Computed values

At the GGA-PBEsol level, La<sub>4</sub>Pt<sub>4</sub>Sb<sub>3</sub>As (Imm2) (remark: doubtful: the cell and its end members may not have kept one structure) shows an energy of mixing ΔE<sub>mix</sub> (reference states: LaPtAs and LaPtSb, both in space group P63/mmc) of 8.056 meV/atom.

According to optB88-vdW, HfZr<sub>3</sub>CN<sub>3</sub> (P3m1) has an atomic volume of 12 Å³/atom.

At the PET-OMat-S (machine-learned potential) level, Heusler ScCo<sub>2</sub>Sn (P = 5 GPa) shows an atomic volume of 14 Å³/atom. When ScCo2Sn (Fm-3m) at ambient pressure is measured, the volume is 14.81 Å³/atom (diffraction).

According to r²SCAN, MgCd<sub>2</sub>S<sub>3</sub> (Cmc2<sub>1</sub>) has a unit cell dimension a of 12.34 angstrom, a unit cell dimension b of 7.123 angstrom, a lattice parameter c of 6.674 angstrom, a ρ of 3.911 g cm⁻³ and a nearest-neighbor distance averaged over all atoms of 2.479 angstrom.

According to GGA-PBEsol, Au<sub>2</sub>Al<sub>2</sub>SSe<sub>3</sub> (C2) has a m<sub>e</sub>* of 0.28 m₀.

At the LDA level, RhAl<sub>5</sub> (I4/mcm) shows a theoretical band gap of 0.0 eV.

According to HSE06, Pb3CdSn2S6 (C2/m) has a theoretical minimum vertical band gap of 0.731 eV.

According to HSE06, Ba<sub>3</sub>CuAg<sub>2</sub>O<sub>6</sub> (C2/m) has an E<sub>f</sub> of -1.4 eV atom⁻¹.

At the HSE06 level, Fe<sub>2</sub>Pd<sub>3</sub>Cu (P4/mmm) (same cell size and shape as Fe<sub>2</sub>Pd<sub>3</sub>Au) shows a density of states within about 0.2 eV of the Fermi energy of 0.302 states/eV per atom, a spin polarization P close to the Fermi level of -31.06 % and a largest atomic spin magnetic moment of 3.595 Bohr magnetons.

According to LDA, ScInN<sub>2</sub> (P2/m) (remark: doubtful) has a direction-averaged hole mass m<sub>h</sub> (harmonic mean) of 0.612 m₀.

According to GGA-PBEsol, ZrPd2Zn (I4/mmm) has a density of states within about 0.2 eV of the Fermi energy of 0.697 states/eV per atom, a mean Fermi speed of 1.758 10⁵ m/s, an isotropic shear modulus μ (Hill approximation) of 46.04 GPa, an E<sub>VRH</sub> of 126.4 GPa, a C<sub>11</sub> of 185.7 GPa and a C<sub>12</sub> of 158.3 GPa.

According to r2SCAN+D3(BJ), HfSeTe (P3m1) (P = 6 GPa) has a unit cell dimension a of 3.715 angstrom, a lattice parameter c of 18.34 angstrom, a ρ of 8.751 g cm⁻³, a nearest-neighbor distance averaged over all atoms of 2.717 angstrom, a minimum first-shell coordination distance d<sub>min</sub> of Hf of 2.624 angstrom and a distance from Hf to its farthest first-shell neighbor of 2.831 angstrom.